Within r2SCAN, MgAl2S4 (magnesium thioaluminate) (space group I-43d, cubic) is found to have a volume per atom of 27.4 Å³ per atom. In the lab, MgAl2S4 (Pnma) shows a volume of 19.10 Å³/atom (diffraction).

Within r2SCAN, Cs2Hg3SiTe6 (space group C2/c) is found to have a volume per atom of 40.3 Å³ per atom.

CuPdO2 (space group I4122) (temperature: 300) was studied in Boltzmann equation in r2SCAN+U (remark: without scattering by spins), where its isotropically averaged lattice contribution to the thermal conductivity at 300 K (DFT+U, r2SCAN functional) equals 61.6 W/(m·K), its lowest directional κL at 300 K (r2SCAN+U, phonon BTE) equals 59.44 W/(m·K) and its lattice thermal conductivity anisotropy κ_max/κ_min at 300 K (r2SCAN+U, BTE) equals 1.05.

Ti2MnNi3Sb3 (space group Amm2, orthorhombic) was studied in r2SCAN (remark: the magnetic order is undecided), where its magnetic moment per atom equals 0.00 Bohr magnetons per atom.

Within Boltzmann equation in r2SCAN, with In's mass set to 24.3, InP2N4 (space group P-62m) (temperature: 300, mass of: In, mass: 24.3) is found to have a Tr(κph)/3 at T = 300 K from the phonon Boltzmann equation at the r2SCAN level, with one atomic species assigned a different mass of 45.45 W/(m·K), a r2SCAN Boltzmann-transport lattice thermal conductivity κl along the best-conducting direction at 300 K after mass substitution on one element of 58.71 W/(m·K), a r2SCAN BTE phonon thermal conductivity κph in the direction of poorest heat conduction at 300 K, with one element assigned a different mass of 18.92 W/(m·K), a κ_lat anisotropy ratio (max/min) at 300 K from the r2SCAN phonon BTE with mass substitution on a single element of 3.10, an orientationally averaged lattice thermal conductivity κl at 300 K with monoisotopic elements and mass substitution on one species (Peierls–Boltzmann equation, r2SCAN) of 45.56 W/(m·K) and a mean phonon Γ/ω at 300 K (r2SCAN BTE, atomic mass of one species altered) of 0.59 %.

The (100) surface of Fe8Co7Ni (space group Pm-3m) was studied in r2SCAN, where its γ_surf equals 2.79 J/m^2.

Within r2SCAN, the (102) facet of TiSnO4 (space group Pnc2, orthorhombic) (remark: may be polar) is found to have a γ_surf of 1.46 J/m^2.

Within phonons alone in PBEsol, at 300 K, with spin-orbit coupling, LuNi2CuZn2 (space group Cmmm, orthorhombic) is found to have a phonon contribution to the electrical resistivity at 300 K, including spin-orbit effects of 10.03 μΩ cm and an electron mean free path λ at 300 K (with SOC) of 11.1 nm.

Ti4O5 (space group I4/m, tetragonal) (double counting: following, kelvin: 600) was studied in r2SCAN+DMFT at 600 K, paramagnetic, where its DMFT spectral gap in the paramagnetic state equals 0.0 eV.

Hf2B2N (space group R-3m, rhombohedral) was studied in r2SCAN, quasi-harmonic to first order, where its thermal expansion coefficient along the c axis at 300 K calculated with r2SCAN equals 6.1 ppm/K.

Ta5Sn2Ge (space group I4/mcm, tetragonal) (gap: HSE06, wavelength: 193, period: 100, width: 30, height: 150) was studied in r2SCAN, with independent particles, where its film refractive index at 193 nm equals 2.29 and its extinction coefficient k of the film at 193 nm equals 2.15.

Sr9O7 (space group P-6m2, hexagonal) was studied in r2SCAN+rVV10, where its volume per atom equals 20.4 Å³ per atom.